Formula & Space group & System & Method & Remark & Mean atomic volume [Å^3/atom] & expt. \\
\hline
rhombohedral barium titanate & - & uniaxial strain ε = +1.6% along [0001] & PBE & - & 13.7 & unstrained BaTiO3 (R3m): volume 12.84 Å³/atom (diffraction) \\
GeVCSn & P3m1 & - & PBEsol & - & 17.7 & - \\
Fe3Co & Cmmm & - & PBEsol & - & 10.9 & - \\
orthorhombic SnWO$_{5}$ & Pmn2$_{1}$, no. 31 & (010) in-plane biaxial strain of -4.5% & PET-OMat-S (machine-learned potential) & - & 13.6 & - \\
hexagonal Ni$_{3}$Co$_{3}$Al$_{2}$ & P$\bar{6}$m2, no. 187 & - & PBEsol & - & 11.0 & - \\
fluorite-type Al$_{2}$Cu & - & (001) in-plane biaxial strain of +3% & PBE & - & 16.8 & unstrained Al2Cu (I4/mcm): volume 14.96 Å³/atom (diffraction) \\
InPbSe & R-3m & - & rev-vdW-DF2 & - & 33.4 & - \\
rhombohedral RuNiAg$_{2}$ & R3m, no. 160 & - & MACE-MPA-0 (machine-learned potential) & - & 15.1 & - \\
monoclinic Ta$_{3}$NbTi$_{2}$C$_{6}$ & C2, no. 5 & - & PBE & - & 10.9 & - \\
rhombohedral BaCaTi$_{2}$O$_{6}$ & R3m, no. 160 & - & rigid-ion Morse (force field) & doubtful & 12.2 & - \\
monoclinic lanthanum tantalate & P2/c, no. 13 & uniaxial strain ε = +1% along [001] & r2SCAN & - & 13.8 & unstrained LaTaO4 (Cmc21): volume 13.72 Å³/atom (diffraction) \\
orthorhombic CdHg$_{3}$S$_{3}$Se & Amm2, no. 38 & - & LDA & - & 25.5 & - \\
tetragonal ScGaAlN$_{3}$ & I4mm, no. 107 & (001) in-plane biaxial strain of -3% & MS2 & - & 9.5 & - \\
hexagonal WAs & P6$_{3}$mc, no. 186 & - & PET-OMat-S (machine-learned potential) & - & 17.7 & - \\
cubic perovskite magnesium metastannate & - & - & PBE & - & 13.0 & - \\
tetragonal indium bismuthide & P4/mmm, no. 123 & - & TPSS & - & 29.4 & InBi (P4/nmm): volume 29.88 Å³/atom (diffraction) \\
orthorhombic TiVO$_{4}$ & Cmmm, no. 65 & - & PBE & - & 10.4 & - \\
rhombohedral SnGe$_{7}$ & R3m, no. 160 & (0001) in-plane biaxial strain of +1.5% & PBE & - & 26.8 & - \\
ScAlN2 & I41/amd & - & PBE & - & 10.1 & - \\
SnGe & P63mc & -0.8% uniaxial strain along [11-20] & r2SCAN & - & 28.6 & - \\
cubic NbMnCoAl & F$\bar{4}$3m, no. 216 & (001) in-plane biaxial strain of -1.5% & LDA & - & 12.2 & - \\
rhombohedral BiAlSe$_{3}$ & R3c, no. 161 & - & MACE-MPA-0 (machine-learned potential) & - & 25.7 & - \\
rhombohedral BiSb$_{3}$SeTe$_{5}$ & R3m, no. 160 & uniaxial strain ε = -0.75% along [001] & PBE+D3(BJ) & - & 30.9 & - \\
1T-TiTe2 & P-3m1 & - & r2SCAN+rVV10 & - & 27.4 & volume 26.76 Å³/atom (diffraction) \\
MgZnO2 & P3m1 & P3m1 order with 33% unlike pairs & PBE & - & 12.3 & - \\
Ba3ZnP2Te & P4/mmm & - & PBE & - & 36.7 & - \\
AgBiO2 & P4mm & - & SevenNet-l3i5+D3(BJ) (machine-learned potential) & - & 15.2 & - \\
tetragonal Zr$_{2}$NbCo & I$\bar{4}$2m, no. 121 & - & PBE & - & 18.4 & - \\
PbCaNb2O6 & P4/mmm & - & PBEsol & - & 12.9 & - \\
CuGaO2 & R3m & +2.4% biaxial strain in the (10-10) plane & SevenNet-l3i5 (machine-learned potential) & - & 12.6 & unstrained CuGaO2 (R-3m): volume 11.32 Å³/atom (diffraction) \\
cubic Sr$_{7}$CaHf$_{8}$O$_{24}$ & Pm$\bar{3}$m, no. 221 & - & MACE-MPA-0 (machine-learned potential) & - & 14.1 & - \\
monoclinic Ti$_{2}$TaCo$_{3}$ & Cm, no. 8 & uniaxial strain ε = -0.8% along [001] & EAM (force field) & - & 14.1 & - \\